Computed values

HfSiO4 [F-43m], -0.75% (001) biaxial strain | DFT-PBE (remark: without LO-TO splitting) | highest optical phonon frequency at Γ: 1061 cm^-1 [observed: unstrained HfSiO4 (I41/amd): highest zone-centre phonon 1018 cm⁻¹ (Raman spectroscopy)]
TaMoC2 [P4/mmm] | DFT-PBEsol | volume per atom: 10.5 Å³/atom
Fe4Pt3Pd [Cmmm], +1% (010) biaxial strain | DFT-r2SCAN | magnetic moment: 1.77 Bohr magnetons per atom
BaBiO2Cl [Cmcm] | DFT (LDA) | volume per atom: 20.4 Å³/atom
GaAlP2 [P3m1] | DFT (LDA) | G_H: 51.22 GPa | Hill Young's modulus E_H: 129.0 GPa | second-order elastic constant C11: 164.5 GPa | second-order elastic constant C12: 58.35 GPa | second-order elastic constant C13: 41.37 GPa
beta1-PdZn | PET-MAD-S 1.6 (machine-learned potential) | lowest optical-branch frequency at the BZ center (negative for an imaginary mode): 178.3 cm^-1
antiperovskite Cr3GaN [Pm-3m], (001) biaxial strain, ε_∥ = +2%, ε_⊥ = 0 | DFT-PBEsol | mean nearest-neighbour (NN) spacing: 2.066 Å | d_min(N–first shell): 1.889 Å | longest N bond length in the first coordination shell: 1.927 Å
GeBi4Te7 [P-3m1] | GFN1-xTB (tight binding) | volume per atom: 28.9 Å³/atom
MgO [P42/mnm], -1% uniaxial strain parallel to [001] | DFT-PBE | calculated min. direct gap: 3.433 eV [observed: unstrained MgO (Fm-3m): band gap 7.8 eV]
rutile SnO2 | DFT-PBE (remark: without LO-TO splitting) | highest optical phonon frequency at Γ: 706 cm^-1 [observed: highest zone-centre phonon 779.2 cm⁻¹ (rutile, powder, Raman)]
NbRh [Pmma], +4.5% [010]/[100] shear strain | PET-MAD-S 1.6 (machine-learned potential) | elastic strain energy: 4.467 meV/atom | shear stress component: 1.994 GPa
ScTaIn2As2 [F222], +0.75% (001) biaxial strain | DFT-PBEsol | volume per atom: 19.1 Å³/atom
Al3PAs2 [I-4m2], -2.25% uniaxial strain parallel to [100] | RPBE | elastic strain energy: 4.181 meV/atom | σ_uniaxial (tensile > 0): -2.594 GPa
InAlP2 [P3m1], lattice fixed to that of InAlAs2 | GW (G0W0@PBEsol) | calculated min. direct gap: 1.548 eV [observed: In0.5Al0.5P (zincblende random alloy, F-43m): smallest direct gap 2.6 eV (film, low-temperature optical absorption)]
InAlGa3Sb5 [Pm], +3% uniaxial strain parallel to [001] | CHGNet 0.3.0 (machine-learned potential) | elastic strain energy: 1.262 meV/atom | σ_uniaxial (tensile > 0): 0.520 GPa
PbGeO2 [Cm], under an applied pressure of 2 GPa | rev-vdW-DF2 | calculated energy gap: 1.36 eV
NaLaHf2O6 [P4/mmm] | DFT-PBE | second-order elastic constant C33: 344.6 GPa | second-order elastic constant C44: 63.59 GPa | Voigt-Reuss-Hill Poisson ratio ν_VRH: 0.284 | longitudinal wave speed c_L in a polycrystal: 6.174 km s⁻¹ | isotropic aggregate V_S: 3.393 km s⁻¹ | θ_D^el: 469.2 K
baddeleyite-type HfO2 | DFT-PBE (remark: doubtful) | reciprocal of the direction-averaged inverse hole effective mass: 2.663 m_e
Hf2TiVO8 [Pm], +1.5% (010) biaxial strain | DFT-PBEsol | volume per atom: 18.6 Å³/atom
orthorhombic PdSi, (001) biaxial strain, ε_∥ = +1.5%, ε_⊥ = 0 | DFT-PBE | mean nearest-neighbour (NN) spacing: 2.473 Å | d_min(Si–first shell): 2.473 Å | longest Si bond length in the first coordination shell: 2.836 Å
hcp Ag [P63/mmc] | SCAN | volume per atom: 17.2 Å³/atom [observed: volume 17.81 Å³/atom (diffraction)]
CdHgSTe [Pmm2] | Stillinger-Weber (force field) | lowest optical-branch frequency at the BZ center (negative for an imaginary mode): 78.54 cm^-1
matlockite-type SrFCl [P4/nmm] | DFT-r2SCAN | calculated energy gap: 6.59 eV
diamond cubic Si [Fd-3m] | GW (G0W0@PBE) | calculated min. direct gap: 3.179 eV [observed: smallest direct gap 3.4 eV (diamond, approximate)]